compound & symmetry & system & theory & remark & result & expt. \\
\hline
barium hafnium iron silicide (BaHfFe$_2$Si$_2$) & #99 & +1.6% equibiaxial strain in (100), other strain components zero & GGA-PBE & - & density of states within about 0.2 eV of the Fermi energy 0.777 states/eV per atom; energy relative to the unstrained structure 4.412 meV atom⁻¹; direction-averaged in-plane stress σ$_{ip}$ (positive for tension) 2.144 GPa & - \\
niobium molybdenum sulfide (NbMoS$_4$) & #187 & - & LDA & - & density of states within about 0.2 eV of the Fermi energy 0.423 states/eV per atom & - \\
NiAs-type PdSb & - & under 4 GPa pressure & GGA-PBEsol & - & ρλ perpendicular to the c-axis 10.19 10⁻¹⁶ Ω m²; ρ × λ parallel to the c axis 10.18 10⁻¹⁶ Ω m² & - \\
silver copper chloride (AgCuCl$_2$) & #156 & - & PBE0+D3(BJ)-ATM & - & computed E$_g$ 2.81 eV & - \\
tungsten oxide (WO$_3$) & #63 & - & SevenNet-0+D3(BJ) (machine-learned potential) & - & average volume per atom 16.2 A^3/atom & WO3 (P21/c): volume = 13.22 Å³/atom (diffraction) \\
wurtzite CdSe & - & - & HSE06@PBE & - & computed E$_g$ 1.45 eV & band gap = 1.7 eV (bulk) \\
cubic SrTiO3 & Pm-3m & at 2 GPa & MACE-MPA-0+D3(BJ) (machine-learned potential) & - & average volume per atom 11.9 A^3/atom & SrTiO3 (Pm-3m) at ambient pressure: volume = 11.85 Å³/atom (diffraction) \\
cadmium zinc aluminum oxide (CdZnAl$_4$O$_8$) & #8 & - & HSE06@PBE & - & computed E$_g$ 3.72 eV & - \\
Ge$_4$SSe$_2$Te & #6 & - & LDA & - & average electron effective mass 0.34 m0 & - \\
AsCu$_3$ & #221 & - & GGA-PBE & doubtful & total density of states (TDOS) at E$_F$ 0.295 states/eV per atom; mean magnitude of the group velocity on the Fermi surface 9.161 10⁵ m/s & - \\
Heusler AlMn$_2$V & #225 & - & LDA & doubtful: the average over energy may be far from the value at the Fermi level itself, and can even change the other way & spin polarisation of the electronic states near the Fermi level -69.56 % & - \\
Ga$_3$PAsSb & #44 & ε_[001] = -1.2%, uniaxial & PBE+D3 & - & direction-averaged hole mass m$_h$ (harmonic mean) 0.100 m0 & - \\